{"compound": "TiAgO2F", "space_group": "Ima2", "system": "(121)-oriented surface", "method": "DFT (r2SCAN)", "surface energy [J/m2]": 0.74}
{"compound": "Cs3KTe2O6", "space_group": "P-3m1", "method": "r²SCAN+rVV10", "density [g/cm³]": 4.54, "energy above competing phases [meV/atom]": -3, "cohesive energy [eV/atom]": 3.78}
{"compound": "NdThNi4", "space_group": "P6/mmm", "method": "DFT (PBEsol)", "shear modulus [GPa]": 23, "Young's modulus [GPa]": 64}
{"compound": "Cu5LiP2S8", "space_group": "Pm", "method": "DFT (r2SCAN)", "shear modulus [GPa]": 33, "Young's modulus [GPa]": 88}
{"compound": "Al4CdAs4Te", "space_group": "I-4", "method": "DD-RSH-CAM with spin-orbit coupling", "calculated band gap [eV]": 2.29}
{"compound": "Ti2O3", "space_group": "Immm", "system": "(001) surface", "method": "DFT (r2SCAN)", "surface energy [J/m2]": 1.27}
{"compound": "Be17Ca12O29", "space_group": "F-43m", "method": "DFT (r2SCAN)", "formation energy [eV/atom]": -3.06}
{"compound": "Nb3LaO9", "space_group": "C2/m", "system": "(001)-oriented surface", "method": "DFT (r2SCAN)", "surface energy [J/m2]": 0.97}
{"compound": "WVNaRb4O4F8", "space_group": "P2_1/m", "method": "r²SCAN+rVV10", "volume [Å³/atom]": 15.3}
{"compound": "Au3CuY2Ca2Si4", "space_group": "P-3m1", "system": "(0001)-oriented surface", "method": "DFT (r2SCAN)", "surface energy [J/m2]": 1.13}
{"compound": "LaYB2O6", "space_group": "Pmn2_1", "method": "PBEsol ΔSCF, scaled to measurement", "estimated energy of Ce³⁺'s lowest 4f-5d absorption [eV]": 3.66}
{"compound": "AlSc4Y7N12", "space_group": "Cm", "method": "r²SCANh", "volume [Å³/atom]": 13.2}